First-principles data

Task: estimate the HISS result for Ti4CoNiAl5 (Pm) (-1% biaxial strain in the (010) plane).
Answer: calculated band gap 0.00 eV

Q: What does PBEsol give for Mg4SSe2Te (C2, #5)?
A: The electron effective mass is 0.20 m_e.

Q: What does DD-r²SCANH give for strontium lanthanum tantalum oxide (Sr2LaTaO6) (R-3, #148) (constrained to the Ca2LaTaO6 lattice)?
A: The calculated band gap is 6.28 eV.

Q: What does WC give for intermetallic ZrRuCoGa (P-42m, #111) (remark: doubtful: it includes the strain energy of another functional's geometry)?
A: The formation energy is -0.54 eV/atom.

Q: What does HSE06+D3(BJ) give for CI3F3Sn (C2/m, #12)?
A: The calculated band gap is 2.64 eV.

Q: What does MACE-MPA-0 (machine-learned potential) give for TaCu3Al (Cmcm) (remark: doubtful: it relaxed to a cell whose proportions differ from the given one's by over 8%)?
A: The formation energy is -0.04 eV/atom.

Q: What does TM give for Al2NP (R3m, #160) (at p = 4 GPa)?
A: The volume is 14.3 Å³/atom.

Task: estimate the DD-RSH-CAM result for C14H4F6N4 (P-1, #2).
Answer: calculated band gap 5.08 eV

Q: What does optB88-vdW give for PdS2Br6 (P-1, #2) (at p = 4 GPa)?
A: The volume is 24.1 Å³/atom.

Task: estimate the DD-r²SCANH result for magnesium mercury zinc telluride (MgHg2Zn3Te6) (Pmm2, #25).
Answer: calculated band gap 1.50 eV

Task: estimate the WC result for rock-salt ZnTe (Fm-3m).
Answer: density of states within about 0.2 eV of the Fermi level 0.510 states/eV per atom and mean Fermi velocity 6.684 10⁵ m/s

Q: What does r²SCAN give for intermetallic MgAu2Ga (Fm-3m, #225) ((001) biaxial strain, ε = +0.8%)?
A: The volume is 16.9 Å³/atom.
As measured, unstrained MgAu2Ga (P63/mmc) has a volume of 17.91 Å³/atom (297 K, diffraction).

Task: estimate the PET-MAD-S 1.6 (machine-learned potential) result for Sc4Te3Se (Fm-3m, #225) (remark: doubtful).
Answer: bulk modulus 71 GPa

Q: What does PET-OMat-S (machine-learned potential) give for titanium nickel germanide (TiNiGe) (P-62m, #189) (remark: without LO-TO splitting)?
A: The highest zone-center phonon is 300 cm-1.

Q: What does SevenNet-l3i5+D3(BJ) (machine-learned potential) give for CuBiO2 (Pma2) (at 5 GPa) (remark: doubtful: it relaxed to a cell whose proportions differ from the given one's by over 8%)?
A: The volume is 13.6 Å³/atom.

Task: estimate the HSE06 result for BaSrCaFeO6 (P4/nmm, #129).
Answer: largest spin moment on one atom 2.627 μB